Computed values

Crystal; Space group; Functional; Result; observed
ZrPdZn4; P6/mmm, #191; DFT (r2SCAN); maximum ρλ over the transport axes 19.2 ×10⁻¹⁶ Ω m²; -
Pd3Au3Al; Cmmm, #65; DFT (r2SCAN); mean atomic volume 16.7 Å³/atom; -
VMnIr2; Pmm2, #25; DFT (r2SCAN); "V–Ir nearest-neighbor distance 2.60 Å; Mn–Ir nearest-neighbor distance 2.62 Å"; -
GaCrRuO6; P4_2nm, #102; r2SCAN+U; enthalpy of formation -1.72 eV/atom; -
RbLuTe2; P63/mmc; r2SCAN+rVV10 shifted to the HSE06 gap; "calculated onset–gap separation (E_onset − E_gap) 1.03 eV; direct-transition absorption onset at α = 10 × 10⁴ cm⁻¹ 3.18 eV; direct absorption coefficient at 589 nm 0.00 per μm; ideal solar cell efficiency for a 0.5 μm thick absorber with direct absorption only 2.4 %"; -
Y2Cu3Si; Pmm2; DFT (r2SCAN); "hyperbolic spectral bandwidth Δ(ħω) 0.00 eV; average interband contribution to Im(ε) in the 800–2500 nm range 30"; -
Ti3Co2Pt; P4/mmm, #123; DFT (r2SCAN); "cobalt site moment 1.56 Bohr magnetons; platinum site moment 0.07 Bohr magnetons"; -
MoNiIr; Imm2, #44; DFT (r2SCAN); "Mo 4d contribution to N(E_F) in states per eV per Mo atom 0.70; Ni 3d contribution to N(E_F) in states per eV per Ni atom 0.73; Ir 5d contribution to N(E_F) in states per eV per Ir atom 0.45"; -
C15H14O6; P2_1, #4; r2SCAN+rVV10; CBM effective mass 9.30 m0; -
Sr2Pd7In12; P-6, #174; DFT (r2SCAN); "intraband plasma frequency 3.77 eV; root-mean-square Fermi velocity 5.73 ×10⁵ m/s; ρ_0λ product 22.0 ×10⁻¹⁶ Ω m²; plasma frequency along the direction where it is lowest 2.57 eV; largest intraband plasma frequency 5.42 eV; ρ × λ (best axis) 11.5 ×10⁻¹⁶ Ω m²"; -
LiCeAgSe3; P2_1/m, #11; DFT (r2SCAN); "[101] hole mass 0.22 m0; m_h* along b 0.80 m0; effective mass of holes at an angle of 13° to [10−1] 1.5 m0"; -
BaTa2Nb2O6; P4/mmm, #123; DFT (r2SCAN); "imaginary dielectric function ε_2 (interband only) at 0.5 eV 5.2; imaginary dielectric function ε_2 (interband only) at 0.75 eV 5.3; imaginary dielectric function ε_2 (interband only) at 1 eV 3.5; imaginary dielectric function ε_2 (interband only) at 1.25 eV 6.9; imaginary dielectric function ε_2 (interband only) at 1.5 eV 7.5; imaginary dielectric function ε_2 (interband only) at 2 eV 8.6"; -
BaMgSn; Pnma, #62; DFT (r2SCAN); "mean net atomic charge of Ba from Bader analysis 1.17 e; mean net atomic charge of Mg from Bader analysis 1.33 e; mean net atomic charge of Sn from Bader analysis -2.50 e"; -
Ca3Pd4; R-3, #148; DFT (r2SCAN); "CIE 1976 lightness 73; color coordinate a* 6; CIE b* 8; CIE 1976 a,b chroma 10"; -
AgIn12Ga6; R-3; DFT (r2SCAN); "Ag 4d contribution to N(E_F) in states per eV per Ag atom 0.039; In 5s contribution to N(E_F) in states per eV per In atom 0.10; In 5p contribution to N(E_F) in states per eV per In atom 0.29; Ga 4s contribution to N(E_F) in states per eV per Ga atom 0.092; Ga 4p contribution to N(E_F) in states per eV per Ga atom 0.31"; -
Hf2Pd2Sn; P4/mbm; DFT (r2SCAN); average interband contribution to Im(ε) in the 800–2500 nm range 32; -
ilmenite-type lithium niobate; R-3, #148; DFT (r2SCAN); "ab-plane effective electron mass 2.5 m0; electron effective mass along c 19 m0"; -
Sr2Ca(AsO4)2; R-3m; DFT (r2SCAN); "density-of-states mass of conduction electrons 0.43 m0; effective DOS N_c (T = 300 K) 7.1e+18 cm⁻³; energy separation between the two lowest conduction bands 1.07 eV; effective mass of a hole (m*_h) 3.6 m0; density-of-states mass m_d* for holes 6.4 m0; N_v at 300 K 4.1e+20 cm⁻³"; -
zinc-blende MnSe; F-43m; hybrid DFT (HSE06); calculated smallest direct band-gap energy E_g,dir 3.26 eV; MnSe (F-43m): band gap 3.4 eV (film)
N3SO2F; Cc; r2SCAN+rVV10 shifted to the HSE06 gap; "refractive index extrapolated to infinite wavelength 1.65; ε_inf 2.73; index of refraction at 589 nm 1.68; long-wavelength birefringence 0.363; birefringence Δn at 589 nm 0.394; constringence 41"; -
CaPt2Al2; I4/mmm, #139; DFT (r2SCAN); "electric field gradient V_zz at Ca 2.72 ×10²¹ V/m²; EFG asymmetry parameter η at the Ca site 0.00; abs(C_Q) for Ca 2.69 MHz; max. NQR freq. (Ca) 0.576 MHz; electric field gradient V_zz at Al -0.10 ×10²¹ V/m²; EFG asymmetry parameter η at the Al site 0.00"; -
EuCd2P2; P-3m1, #164; hybrid DFT (HSE06); calculated smallest direct band-gap energy E_g,dir 0.93 eV; band gap 1.23 eV (4 K, infrared transmission edge)
YRhCu; P-6m2, #187; DFT (r2SCAN); "C_abs/V of a small sphere in water (400–700 nm) 13 μm²/μm³; C_abs/V of a small sphere in water (700–1350 nm) 5.5 μm²/μm³"; -
Nb4WMo5; P4/mmm, #123; DFT (r2SCAN); "imaginary dielectric function ε_2 (interband only) at 0.5 eV 43; imaginary dielectric function ε_2 (interband only) at 0.75 eV 34; imaginary dielectric function ε_2 (interband only) at 1 eV 31; imaginary dielectric function ε_2 (interband only) at 1.25 eV 34; imaginary dielectric function ε_2 (interband only) at 1.5 eV 30; imaginary dielectric function ε_2 (interband only) at 2 eV 21"; -
α-chromium tetrafluoride; -; hybrid DFT (HSE06); highest Cr on-site moment magnitude within atom-centered spheres 1.56 Bohr magnetons; -
InTiVCl6; C2/c, #15; r2SCAN+U+rVV10; enthalpy of formation -1.57 eV/atom; -
Ba2Mg4Zn3Ga; P-4m2, #115; DFT (r2SCAN); "abs(C_Q) for Ga 25.3 MHz; max. NQR freq. (Ga) 12.6 MHz"; -
Fe3NiSi; P2_13, #198; DFT (r2SCAN); "modulus of elasticity in shear 83.8 GPa; E-modulus 219 GPa; Poisson's ratio σ 0.30; mass per unit volume 7.31 g/cm3; bulk modulus 186 GPa; universal elastic anisotropy index 0.00"; -
Ti5MnRh4; P4/mmm, #123; DFT (r2SCAN); "Ti–Mn nearest-neighbor distance 2.55 Å; Ti–Rh nearest-neighbor distance 2.62 Å"; -
Rb3U3VS8; R-3m; r2SCAN+rVV10; calculated VBM–CBM gap 0.00 eV; -
CrPd15Sb4; P4/mmm, #123; DFT (r2SCAN); "occupation n_3d per Cr atom 4.8; normalized first moment of the occupied Cr 3d projected density of states about E_F -1.50 eV; occupation n_4d per Pd atom 9.4; normalized first moment of the occupied Pd 4d projected density of states about E_F -3.03 eV; occupation n_5s per Sb atom 1.6; normalized first moment of the occupied Sb 5s projected density of states about E_F -10.10 eV"; -
Mg6RhZn; I4/mmm, #139; DFT (r2SCAN); "elastic constant C11 112 GPa; elastic constant C12 18.0 GPa; elastic constant C13 47.3 GPa; elastic constant C33 59.7 GPa; elastic constant C44 61.2 GPa; elastic constant C66 22.5 GPa"; -